formula  symmetry  system  theory  remark  calculated band gap Eg [eV]  measured
YLuAl2O6 (yttrium lutetium aluminum oxide)  P-3m1, #164  -  HSEsol  -  5.20  -
alpha-quartz O2Si  P3221, #154  -  HSEsol  -  7.57  band gap = 9.0 eV (quartz, approximate)
Al2AsSb  P3m1  on the lattice of Ga2AsSb  PBE  -  0.37  -
SrZrO3 (strontium zirconium oxide)  Pm-3m, #221  P = 20 GPa  HSE06  -  5.11  -
YBiAl2O6 (yttrium bismuth aluminum oxide)  I-42m, #121  -  mBJ  -  3.57  -
GaAlBN3  P3m1  -  HSE06  -  4.12  -
InGa2N3  Imm2  -  rVV10  -  0.65  -
Ba2O6PV  P4/mmm, #123  -  PBE  -  0.00  -
ordered Zn0.5Hg0.5Te  R3m, #160  -  LDA  -  0.00  -
ordered LiFeP0.5As0.5  P4mm, #99  -  LDA  -  0.00  -
pyrochlore O7Ti2Yb2  -  -  HSEsol  4f levels left out  4.17  -
Pb2MgMoO6  C2/m  -  HSE06@PBE  -  2.72  -
cubic Cl6K2Te  Fm-3m, #225  -  HSE06@PBE  -  3.19  -
AlB5GaInN8  Pm, #6  -0.75% equibiaxial strain in (001)  PBEsol  -  2.51  -
VSnSe4  P2/m  +2.4% uniaxial strain along [001]  PBE+D3(BJ)  -  0.00  -
AuBiSn2O6  Pmm2  -  HSE06@PBE  -  1.28  -
Sn7ZnO8 (tin zinc oxide)  Cm, #8  -1% uniaxial deformation along [100]  LDA  -  0.38  -
Pb5STe4  I4/mmm  at 4.5 GPa  HSEsol  -  0.34  -
HfZr2NbO8 (hafnium zirconium niobium oxide)  I-4, #82  -1% uniaxial deformation along [001]  LDA  -  0.00  -
Al2ScN3 (aluminum scandium nitride)  P3m1, #156  -  PBEsol  -  2.94  -
B2CuI8  P-3m1, #164  -  PBE+D3(BJ)  -  0.00  -
Ga6N5P  Cm, #8  +1.5% equibiaxial strain in (001)  PBEsol  -  0.00  -
Ge3S2Te  I4/mmm, #139  -  LDA  -  0.00  -
ordered In0.5Al0.5P  P3m1, #156  +2% equibiaxial strain in (11-20)  PBE0@PBE  -  2.59  In0.5Al0.5P (zincblende random alloy, F-43m): smallest direct gap = 2.6 eV (film, low-temperature optical absorption)